Simulation summary

Ta2NbWO8 (space group C2/m), Immm order; PET-OMAD-S (machine-learned potential); mean atomic volume: 11.5 Å³ per atom
orthorhombic ZnGeN$_2$; DFT-PBEsol; mean atomic volume: 11.6 Å³ per atom [experiment: volume 11.40 Å³/atom (diffraction)]
Li$_2$MnO$_2$ (space group P-3m1, #164); CHGNet 0.3.0 (machine-learned potential); mean atomic volume: 9.6 Å³ per atom [experiment: volume 9.38 Å³/atom (diffraction)]
YbMn$_2$Sb$_2$ (space group P-3m1, #164), -3% biaxial strain in the (0001) plane; DFT-PBEsol; mean atomic volume: 23.0 Å³ per atom [experiment: unstrained YbMn2Sb2 (P-3m1): volume 26.35 Å³/atom (diffraction)]
NaCuO$_2$ (space group P4/mmm, #123); DFT-PBE; mean atomic volume: 11.9 Å³ per atom [experiment: NaCuO2 (C2/m): volume 11.44 Å³/atom (diffraction)]
Cd$_2$Zn$_3$S$_4$Se (space group R3m, #160), -2.4% biaxial strain in the (0001) plane; PET-OMat-S (machine-learned potential); mean atomic volume: 22.4 Å³ per atom
Sc$_7$InN$_8$ (space group C2/m, #12), +0.5% biaxial strain in the (010) plane; DFT-PBE; mean atomic volume: 11.8 Å³ per atom
IrMoO$_5$ (space group Amm2, #38); SevenNet-0 (machine-learned potential); mean atomic volume: 13.7 Å³ per atom
Pb$_3$Si (space group P-4m2, #115); DFT-PBEsol; mean atomic volume: 35.1 Å³ per atom
Pb$_2$STe (space group P4/mmm, #123); DFT-PBE; mean atomic volume: 31.6 Å³ per atom
FeAs (space group F-43m); DFT (r2SCAN); mean atomic volume: 17.6 Å³ per atom [experiment: FeAs (Pnma): volume 13.81 Å³/atom (diffraction)]
WC (space group Cmcm, #63), -3.6% uniaxial strain along [100]; DFT-PBEsol; mean atomic volume: 10.9 Å³ per atom [experiment: unstrained WC (P-6m2): volume 10.38 Å³/atom (300 K, diffraction)]
TiAgCoAl (space group P4mm, #99); DFT-PBE; mean atomic volume: 14.6 Å³ per atom
CaZn$_5$O$_6$ (space group P3m1, #156); DFT (r2SCAN); mean atomic volume: 12.6 Å³ per atom
SiSn (space group R3m, #160); DFT-PBEsol; mean atomic volume: 26.9 Å³ per atom
In2GaTe2Se (space group Immm), -1.5% uniaxial strain along [010]; DFT (r2SCAN); mean atomic volume: 26.9 Å³ per atom